First-principles data

According to r²SCAN, Heusler MnCo2Si (space group Fm-3m) (+2% (111) biaxial strain, out-of-plane dimension fixed) has a magnetization M of 1.25 μ_B/atom. Experimentally, unstrained MnCo2Si (Fm-3m) has a saturation moment per atom of 1.225 μB.
According to HSE, HfMnTe4 (space group P-3m1) has a magnetization M of 0.51 μ_B/atom.
According to GGA-PBEsol, IrCo12Ga3 (space group P4/mmm) has a magnetization M of 0.79 μ_B/atom.
At the LDA level, C10H2CuF12O4 (space group P-1) (pressure: 1 GPa) shows a magnetization M of 0.03 μ_B/atom.
At the LDA level, Co3PtNi2 (space group P2/m) shows a magnetization M of 1.10 μ_B/atom.
At the r²SCAN level, Y2Co6Al3B (space group P-6m2) (-3% uniaxial strain along [0001], other dimensions held) (remark: doubtful) shows a magnetization M of 0.28 μ_B/atom.
According to GGA-PBEsol, Ba2Cu2Cr2TeS5 (space group Pm) has a magnetization M of 0.50 μ_B/atom.
At the rev-vdW-DF2 level, YbFe2O4 (space group R-3m) (remark: 4f moments left out) shows a magnetization M of 1.15 μ_B/atom.
At the PBEsol+SOC level, Rh2CoGe (space group I4/mmm) shows a magnetization M of 0.52 μ_B/atom.
According to r2SCAN+rVV10, Ni2SiO4 spinel (biaxially strained by +3% in the (001) plane) has a magnetization M of 0.57 μ_B/atom.
At the PBEsol+SOC level, TiNi4Pt5 (space group P4/mmm) (remark: doubtful) shows a magnetization M of 0.25 μ_B/atom.
According to HSE, Fe3GaZn2 (space group P4/mmm) (remark: doubtful) has a magnetization M of 1.39 μ_B/atom.
At the r²SCAN level, Rb2CrV4O13 (space group C2) shows a magnetization M of 0.10 μ_B/atom.
At the GGA-PBEsol level, Ta2CoMo6 (space group C2/m) shows a magnetization M of 0.18 μ_B/atom.
At the TM level, Hg2CuTi-type Mn2CoGe (remark: doubtful) shows a magnetization M of 0.75 μ_B/atom. Measurements on Mn2CoGe (F-43m) find a saturation moment per atom of 0.7475 μB (polycrystal, 5 K, SQUID).
At the LDA level, Fe2CoNi9 (space group P4/mmm) shows a magnetization M of 1.03 μ_B/atom.
At the r2SCAN+D3(BJ) level, VSn4Te10 (space group P-3m1) ([11-20] axis strained uniaxially by -1%) (remark: doubtful: it relaxed to a cell whose proportions differ from the given one's by over 8%) shows a magnetization M of 0.10 μ_B/atom.
According to r²SCAN, MgV2O4 (space group Cmcm) has a magnetization M of 0.57 μ_B/atom.
According to LMBJ, MnGe3SSe3 (space group Cm) (remark: not the ground state) has a magnetization M of 0.62 μ_B/atom.
According to MGGAC, HfNbMn2 (space group P4/mmm) has a magnetization M of 0.12 μ_B/atom.
According to GGA-PBEsol, ZrFe5B2 (space group Immm) (spins ferromagnetic) has a magnetization M of 1.10 μ_B/atom.
According to r²SCAN, Pt7Ni5 (space group Pmm2) (biaxially strained by -2% in the (010) plane) has a magnetization M of 0.55 μ_B/atom.
According to r²SCAN, Cr7Pb (space group I4/mmm) (remark: doubtful: it relaxed to a cell whose proportions differ from the given one's by over 8%) has a magnetization M of 1.51 μ_B/atom.
According to TASK, KLaRu2O6 (space group C2/m) has a magnetization M of 0.40 μ_B/atom.